Ga1 Ge1 Si2 (space group Cm) by PBEsol => formation energy 0.2 eV/atom
TaZr2Mn (space group Immm) by r2SCAN => density 9.572 g/cm³, mean distance to the nearest neighbour 2.684 Å, lattice constant a 3.240 Å, lattice constant b 4.744 Å, lattice constant c 9.442 Å, mean distance from the Zr site to its 14 nearest neighbours 3.079 Å
Al3 As1 B1 P3 (space group Pmm2) by PBEsol => lowest optical phonon at the zone centre (negative if imaginary) 79.21 cm⁻¹
Ti (space group P6/mmm), -1.5% uniaxial strain along [0001] by HSE06 => lowest optical phonon at the zone centre (negative if imaginary) 112.2 cm⁻¹
Cr1 Fe1 Pt2 (space group I-4m2) by HSE06 => calculated band gap 0.0 eV
chalcopyrite ZnSnN2 (space group I-42d), +0.5% biaxial strain in the (001) plane by r2SCAN+D3(BJ) => energy relative to the unstrained cell 0.349 meV/atom, mean in-plane stress, positive in tension 0.833 GPa
Ag3 Au1 Se2 (space group R32) by PBEsol => volume 21 Å³/atom; vs experimental value: Ag3 Au1 Se2 (I4132): volume 20.62 Å³/atom (diffraction)
CdMgSe2 (space group P4/mmm) by LDA (remark: without LO-TO splitting) => highest zone-center phonon frequency 189 cm-1
C1 N2 Re9 (space group P-62m) by rVV10 (remark: doubtful: it includes the strain energy of another functional's geometry) => formation energy 0.0 eV/atom
Ga2 La1 Ni2 (space group I4/mmm) by r2SCAN => density 7.455 g/cm³, mean distance to the nearest neighbour 2.550 Å, lattice constant a 4.224 Å, lattice constant c 9.882 Å, mean distance from the Ni site to its 4 nearest neighbours 2.376 Å
Ti2Ge5C7 (space group R3m) by HSE06 => lowest optical phonon at the zone centre (negative if imaginary) 57.53 cm⁻¹
InGa3AlP5 (space group Imm2) by r2SCAN => mean electron effective mass 0.32 m_e
ordered Mg0.2Hg0.8S0.6Te0.4 (space group I-4m2) by PBEsol => calculated smallest direct gap 0.164 eV
Co1 Ni3 Rh2 Ti2 (space group Fmmm) by PBEsol => formation energy -0.5 eV/atom
Mo1 Ni1 (space group Pmma) by HSE06 (remark: doubtful) => mean Fermi velocity 4.203 10⁵ m/s
ordered In0.8Ga0.2As0.6Sb0.4 (space group R3m) by PBEsol => elastic constant C44 21.75 GPa, Poisson's ratio (Hill average) 0.303, Vickers hardness (empirical estimate) 3.440 GPa, longitudinal speed of sound in a polycrystal 3.795 km/s, transverse speed of sound in a polycrystal 2.019 km/s, elastic Debye temperature 217.0 K